Task: estimate the r2SCAN result for PdCa$_4$O$_6$ in R$\bar{3}$c.
Answer: volume 12.7 Å³ per atom

Q: What does PBEsol give for MoIrO$_5$ in Amm2 (+0.8% isotropic strain within the (001) plane)?
A: The longest distance from Ir to its first shell of neighbours is 2.046 Å and the strain normal to the (001) plane is -0.320 %.

Task: estimate the PET-MAD-S 1.6 (machine-learned potential) result for CdSiBi2 in P3m1.
Answer: lowest optical phonon at the zone centre (negative if imaginary) 28.92 cm⁻¹

In the lab, unstrained Bi2Te3 (R-3m) shows a smallest direct gap of 0.18 eV.
Task: estimate the HSE03 result for Bi$_2$Te$_3$ in R$\bar{3}$m (+2% isotropic strain within the (0001) plane).
Answer: theoretical smallest direct gap 0.347 eV

Q: What does MACE-MPA-0 (machine-learned potential) give for Cu3In3Sb2 in Pmm2?
A: The shear modulus (Hill average) is 12.28 GPa, the Young's modulus (Hill average) is 33.98 GPa, the Poisson's ratio (Hill average) is 0.383, the longitudinal speed of sound in a polycrystal is 3.036 km/s, the transverse speed of sound in a polycrystal is 1.320 km/s and the elastic Debye temperature is 156.2 K.

Task: estimate the PBE result for PbHgSe$_2$ in P3m1.
Answer: theoretical smallest direct gap 0.819 eV

Q: What does LDA give for AlAgMn$_2$ in P4/mmm (spins antiparallel between neighbouring (001) planes)?
A: The lattice constant a is 2.720 Å, the density is 7.686 g/cm³ and the mean distance to the nearest neighbour is 2.581 Å.

Q: What does GFN1-xTB (tight binding) give for Ga2Al3P2As3 in Imm2 (-3% biaxial strain in the (100) plane, other dimensions held)?
A: The energy relative to the unstrained cell is 21.00 meV/atom and the mean in-plane stress, positive in tension is -5.423 GPa.

Q: What does PBE+D3(BJ) give for AgInCl4 (silver indium chloride) in R-3m, No. 166?
A: The volume is 23.4 Å³ per atom.

In experiments on SiC (3C (zinc blende), F-43m), the highest zone-centre phonon is 797.5 cm⁻¹ (292 K, FTIR reflectance).
Task: estimate the non-SCC DFTB (tight binding) result for SiC in P63/mmc (remark: without LO-TO splitting).
Answer: top optical phonon 1074 cm⁻¹

Q: What does r²SCAN+D3(BJ) give for GaAlNSb in R3m (remark: doubtful)?
A: The mean Fermi velocity is 5.192 10⁵ m/s.

Q: What does LDA give for a 2D form of TaSe$_2$?
A: The density of states at the Fermi level is 0.709 states/eV per atom.

As measured, Co (P63/mmc) has an ordered moment of 1.72 μB (for Co, 0 K, neutron diffraction).
Q: What does PBE give for hcp Co?
A: The density of states within about 0.2 eV of the Fermi level is 0.894 states/eV per atom, the spin polarisation near the Fermi level is -65.74 % and the largest spin moment on one atom is 1.591 μB.

Task: estimate the HSE06 result for Al$_2$GaInO$_6$ in Cm (-1% isotropic strain within the (010) plane).
Answer: theoretical band gap 4.77 eV

Task: estimate the PBE+D3(BJ) result for Li$_6$S$_2$ClI in P4/mmm.
Answer: energy of formation -1.51 eV per atom

Task: estimate the PBE result for CdNa$_2$Ge in F$\bar{4}$3m (remark: without LO-TO splitting).
Answer: top optical phonon 184 cm⁻¹

Q: What does LDA give for face-centered cubic Al (-3.6% biaxial strain parallel to (110), zero out-of-plane strain)?
A: The density of states at the Fermi level is 0.381 states/eV per atom and the mean Fermi velocity is 14.42 10⁵ m/s.

Q: What does PBE give for Ti$_2$PbSrO$_6$ in P4/mmm?
A: The volume is 12.3 Å³ per atom.

Q: What does PBE give for CuSn in R$\bar{3}$m?
A: The energy of formation is 0.18 eV per atom.

Q: What does PBEsol give for CdHg$_6$Li in P4/mmm?
A: The volume is 21.5 Å³ per atom.

Task: estimate the r2SCAN result for anti-CdI2-type W$_2$C (+1.6% biaxial strain parallel to (0001), zero out-of-plane strain).
Answer: density of states within about 0.2 eV of the Fermi level 0.453 states/eV per atom, mean Fermi velocity 7.034 10⁵ m/s, energy relative to the unstrained cell 13.51 meV/atom and mean in-plane stress, positive in tension 10.39 GPa

As measured, unstrained Sn5Cu6 (C2/c) has a volume of 17.78 Å³/atom (diffraction).
Task: estimate the r2SCAN result for monoclinic Sn$_5$Cu$_6$ (-1.5% isotropic strain within the (001) plane).
Answer: volume 17.4 Å³ per atom

Task: estimate the PBEsol result for SrCsF$_3$ in R$\bar{3}$c.
Answer: mean electronic relative permittivity 2.299, long-wavelength refractive index (mean over directions) 1.516 and birefringence (extraordinary less ordinary index) -0.007

Q: What does PBE+D3(BJ) give for HfZrSnS6 in P3m1?
A: The lattice constant a is 3.632 Å, the lattice constant c is 17.28 Å, the density is 4.886 g/cm³ and the mean distance to the nearest neighbour is 2.557 Å.